DFT results

Q: What does r2SCAN meta-GGA give for the (010) face of SnSi5 in Imm2 (5.9 Å film, hydrogen-capped)?
A: The calculated band gap is 1.34 eV.

Q: What does HSE06@PBE give for Zr4S5O3 in Pm?
A: The calculated band gap is 1.76 eV.

Task: estimate the HSE06 hybrid DFT result for a sheet of BP in P63/mmc (2 layers).
Answer: calculated band gap 0.82 eV
When bulk BP (F-43m) is measured, the band gap is 2.0 eV (300 K).

Q: What does GLLB-SC give for WMoSSe3 in Cm?
A: The calculated band gap is 1.37 eV.

Q: What does HSEsol give for GeSb2Se4 in R3m?
A: The calculated band gap is 0.48 eV.

Q: What does HSE06@PBE give for the (10-10) face of cinnabar HgTe (5.5 Å film)?
A: The calculated band gap is 0.86 eV.
As measured, bulk HgTe (F-43m) has a band gap of 0.0 eV (300 K).

Task: estimate the r2SCAN+D3(BJ) result for a (11-20)-cut slab of HgCdSe2 (about 9 Å thick, with S for the outermost Se).
Answer: calculated band gap 1.42 eV

Task: estimate the GGA-PBE result for SnGeSTe in R3m.
Answer: calculated band gap 0.18 eV

Q: What does GGA-PBEsol give for the (11-20) face of RuIr in P-6m2 (4.1 Å film)?
A: The calculated band gap is 0.00 eV.

Q: What does HSE06@PBE give for the (11-20) surface of CuPt-ordered InGaP2 in R3m (10.0 Å film)?
A: The calculated band gap is 1.69 eV.
When bulk Ga0.5In0.5P (CuPt-ordered, R3m) is measured, the band gap is 1.85 eV (298 K, ordered alloy, smallest gap observed).

Task: estimate the GGA-PBE result for the (11-20) surface of In2PSb in R3m (6.7 Å film).
Answer: calculated band gap 0.43 eV

Task: estimate the rVV10 result for the (010) face of CrWB2 in Amm2 (9.1 Å film) (remark: doubtful).
Answer: calculated band gap 0.00 eV